Compound; Space group; Case; Theory; Remark; Result; experiment
BaZrO3; R-3, #148; -; rigid-ion Morse (force field); -; "second-order elastic constant C44 40.58 GPa; Poisson's ratio from the Hill-averaged bulk and shear moduli 0.326; longitudinal wave speed cL in a polycrystal 5.419 km/s; transverse acoustic velocity vT in polycrystalline form 2.756 km/s; ΘD (elastic) 358.6 K"; BaZrO3 (Pm-3m): Poisson's ratio 0.237 (polycrystal, 96% dense, 298 K), Debye temperature 544 K (from elastic constants, ultrasonic pulse echo)
SrMgF4; I41/a, #88; -; SevenNet-l3i5 (machine-learned potential); -; "second-order elastic constant C44 18.88 GPa; Poisson's ratio from the Hill-averaged bulk and shear moduli 0.393; longitudinal wave speed cL in a polycrystal 4.681 km/s; transverse acoustic velocity vT in polycrystalline form 1.963 km/s; ΘD (elastic) 269.4 K"; -
Mg2GaBiO6; R3; -; MACE-MPA-0 (machine-learned potential); -; "second-order elastic constant C44 63.94 GPa; Poisson's ratio from the Hill-averaged bulk and shear moduli 0.302; longitudinal wave speed cL in a polycrystal 6.303 km/s; transverse acoustic velocity vT in polycrystalline form 3.358 km/s; ΘD (elastic) 495.5 K"; -
VRh8; I4/mmm, #139; -; GFN1-xTB (tight binding); -; "second-order elastic constant C44 122.9 GPa; Poisson's ratio from the Hill-averaged bulk and shear moduli 0.265; longitudinal wave speed cL in a polycrystal 5.255 km/s; transverse acoustic velocity vT in polycrystalline form 2.971 km/s; ΘD (elastic) 413.9 K"; -
Ti2W2C3; R3m, #160; -; MACE-MPA-0 (machine-learned potential); -; "second-order elastic constant C44 43.61 GPa; Poisson's ratio from the Hill-averaged bulk and shear moduli 0.351; longitudinal wave speed cL in a polycrystal 5.883 km/s; transverse acoustic velocity vT in polycrystalline form 2.820 km/s; ΘD (elastic) 422.1 K"; -
ScPtCuAl; F-43m; -; GGA-PBEsol; -; "second-order elastic constant C44 56.34 GPa; Poisson's ratio from the Hill-averaged bulk and shear moduli 0.376; longitudinal wave speed cL in a polycrystal 4.684 km/s; transverse acoustic velocity vT in polycrystalline form 2.090 km/s; ΘD (elastic) 283.8 K"; -
hexagonal Mn3Sn; P63/mmc, #194; -; MACE-MPA-0 (machine-learned potential); -; "second-order elastic constant C44 40.86 GPa; Poisson's ratio from the Hill-averaged bulk and shear moduli 0.248; longitudinal wave speed cL in a polycrystal 4.174 km/s; transverse acoustic velocity vT in polycrystalline form 2.417 km/s; ΘD (elastic) 332.2 K"; C44 52 GPa (hexagonal kagome, antiferromagnetic, single crystal, 300 K, resonant ultrasound spectroscopy)
CsIBr2; P63/mmc, #194; -; WC; -; second-order elastic constant C44 -0.33 GPa; -
Ta4Au; I4/m, #87; -; SevenNet-0 (machine-learned potential); doubtful: it relaxed to a cell whose proportions differ from the given one's by over 8%; "second-order elastic constant C44 37.30 GPa; Poisson's ratio from the Hill-averaged bulk and shear moduli 0.446; longitudinal wave speed cL in a polycrystal 3.463 km/s; transverse acoustic velocity vT in polycrystalline form 1.081 km/s; ΘD (elastic) 138.7 K"; -
NbRu5CoAl5; I-4m2, #119; -; SevenNet-l3i5 (machine-learned potential); -; "second-order elastic constant C44 68.51 GPa; Poisson's ratio from the Hill-averaged bulk and shear moduli 0.353; longitudinal wave speed cL in a polycrystal 6.205 km/s; transverse acoustic velocity vT in polycrystalline form 2.958 km/s; ΘD (elastic) 412.3 K"; -
Ba2CdO3; I4/mmm, #139; in the Sr2CdO3 lattice; SevenNet-l3i5 (machine-learned potential); -; "second-order elastic constant C44 20.68 GPa; Poisson's ratio from the Hill-averaged bulk and shear moduli 0.365"; -
Fe7Pt; I4/mmm, #139; -; SevenNet-0 (machine-learned potential); -; "second-order elastic constant C44 74.03 GPa; Poisson's ratio from the Hill-averaged bulk and shear moduli 0.415; longitudinal wave speed cL in a polycrystal 5.098 km/s; transverse acoustic velocity vT in polycrystalline form 1.942 km/s; ΘD (elastic) 282.9 K"; -